Within PET-OMat-S (machine-learned potential), MgLi3 (No. 194) is found to have an atomic volume of 20.1 Å3/atom.
Within PBEsol, TaNbN2 (P3m1) (+1% uniaxial strain along [11-20]) is found to have an atomic volume of 10.5 Å3/atom.
Na4BaS2Br2 (P4/mmm) was studied in PBEsol, where its atomic volume equals 31.1 Å3/atom.
Within PBEsol, Ge2SeTe (Cm) (+1% biaxial strain in the (010) plane) is found to have an atomic volume of 24.4 Å3/atom.
Within PET-OMat-S (machine-learned potential), lithium cobalt dioxide (LiCoO2) (No. 186) is found to have an atomic volume of 8.2 Å3/atom. Experimentally, LiCoO2 (R-3m) has a volume of 8.06 Å³/atom (diffraction).
PbSnSeTe (No. 160) (at 3 GPa) was studied in PBEsol, where its atomic volume equals 28.1 Å3/atom.
Within LDA, BC2N (No. 25) (+3% uniaxial strain along [010]) is found to have an atomic volume of 5.9 Å3/atom.
AlB2N3 (No. 36) (-1.6% biaxial strain in the (010) plane) was studied in r2SCAN, where its atomic volume equals 7.1 Å3/atom.
Within PBEsol, Sn3Sb4 (No. 176) (at 3 GPa) is found to have an atomic volume of 25.1 Å3/atom.
Sr2ZrSnO6 (No. 87) (+2.25% biaxial strain in the (001) plane) was studied in PBEsol, where its atomic volume equals 13.9 Å3/atom.
Mg2Cd2Se3Te (P3m1) was studied in r2SCAN, where its atomic volume equals 29.3 Å3/atom.
SrHfP2 (No. 166) (at 2 GPa) was studied in PBEsol, where its atomic volume equals 21.4 Å3/atom.
TaNb4CN4 (Amm2) (at 8 GPa) was studied in PET-OMat-S (machine-learned potential), where its atomic volume equals 10.9 Å3/atom.
Within LDA, MgSnO2 (No. 99) (at 6 GPa) is found to have an atomic volume of 14.1 Å3/atom.
Within GFN1-xTB (tight binding), NbWSe4 (P-6m2) (-3% uniaxial strain along [1-100]) is found to have an atomic volume of 18.0 Å3/atom.
β-stannous telluride was studied in PBEsol, where its atomic volume equals 30.9 Å3/atom. Experimentally, SnTe (Fm-3m) has a volume of 31.45 Å³/atom (diffraction).
Within rev-vdW-DF2, ilmenite-type calcium metastannate (+0.5% uniaxial strain along [0001]) is found to have an atomic volume of 13.8 Å3/atom. Experiment gives unstrained CaSnO3 (R-3) a volume of 13.29 Å³/atom (diffraction).
Zr2GeSiO8 (I-4) was studied in LDA, where its atomic volume equals 9.8 Å3/atom.
aluminum orthotantalate (AlTaO4) (No. 36) was studied in PET-OMat-S (machine-learned potential), where its atomic volume equals 12.2 Å3/atom. In experiments on AlTaO4 (C2/m), the volume is 11.73 Å³/atom (diffraction).
EuCoTl (Pnma) was studied in PBE+U, where its atomic volume equals 23.6 Å3/atom.
dhcp palladium was studied in MEAM (force field), where its atomic volume equals 14.7 Å3/atom. Experiment gives Pd (Fm-3m) a volume of 14.71 Å³/atom (diffraction).
FeCo3 (No. 123) was studied in MACE-MPA-0 (machine-learned potential) (remark: doubtful: it relaxed to a cell whose proportions differ from the given one's by over 8%), where its atomic volume equals 11.4 Å3/atom.
Within PBEsol, SnPbSSe (No. 156) is found to have an atomic volume of 26.7 Å3/atom.
Within PET-OMat-S (machine-learned potential), HfSnO4 (No. 65) (+1.6% biaxial strain in the (100) plane) is found to have an atomic volume of 13.0 Å3/atom.
LiCo6P4 (No. 187) was studied in LDA, where its atomic volume equals 10.6 Å3/atom.
Within PBE+D3(BJ), AlB7N8 (No. 8) is found to have an atomic volume of 9.7 Å3/atom.
Within PBE, K3RbSeO4 (No. 160) is found to have an atomic volume of 23.7 Å3/atom.
Y2ScAsN4 (No. 25) (at 2 GPa) was studied in PBE, where its atomic volume equals 15.4 Å3/atom.
Ge2BiSbTeSe4 (Cm) (-1.2% biaxial strain in the (100) plane) was studied in PBE, where its atomic volume equals 29.0 Å3/atom.
Within SevenNet-0 (machine-learned potential), Sr2HfFeO6 (No. 225) (+1.6% biaxial strain in the (001) plane) is found to have an atomic volume of 13.2 Å3/atom.
Within PET-OMat-S (machine-learned potential), ordered Al0.75In0.25N (No. 221) (-2% uniaxial strain along [110]) is found to have an atomic volume of 9.7 Å3/atom.
PbHgSTe (No. 25) was studied in LDA, where its atomic volume equals 27.7 Å3/atom.